Simulation summary

rMGGAC gives Ba2AuAlO4 (space group P4/mmm) a median optical transition energy of 7.932 eV. r2SCAN gives monoclinic MoNa2O2S2 (space group No. 15) a calculated direct gap E_g,dir of 2.223 eV. PBEsol gives Na2SnBr4 (space group Cmmm) (remark: doubtful) a hole effective mass (harmonic mean over directions) of 1.330 mₑ. vdW-DF-cx gives cubic CoFeNbSi (space group No. 216) a magnetic moment per atom of 0.49 Bohr magnetons per atom. r2SCAN gives ZrCuSiAs-type ZnLaAsO (space group No. 129) a lattice constant a of 4.090 angstrom, a c-axis length of 9.108 angstrom, a crystallographic density D_x of 6.434 g cm⁻³ and an average nearest-neighbour interatomic distance of 2.469 angstrom. Experiment gives it a = 4.095, c = 9.068 Å (powder). r2SCAN gives TiZrIn (space group I4mm) a crystallographic density D_x of 6.804 g cm⁻³, an average nearest-neighbour interatomic distance of 2.935 angstrom, a lattice constant a of 3.417 angstrom, a c-axis length of 10.61 angstrom and a mean Ti-site bond distance (CN = 12) of 3.101 angstrom. HISS predicts that triclinic Al2BeTe3Se (space group No. 1) (+1.5% uniaxial strain along [100]) has a calculated VBM–CBM gap of 2.71 eV. PBEsol predicts that cubic Sn3Co2Ge (space group No. 224) has an electronic DOS in a window of about ±0.4 eV centered on the Fermi energy of 0.637 states/eV per atom, a maximum phonon frequency at Γ (simulation cell) of 230.6 cm^-1 and an excess enthalpy over a mechanical mixture of Fm-3m CoSn2 and Fm-3m CoGe2 of 47.27 meV per atom.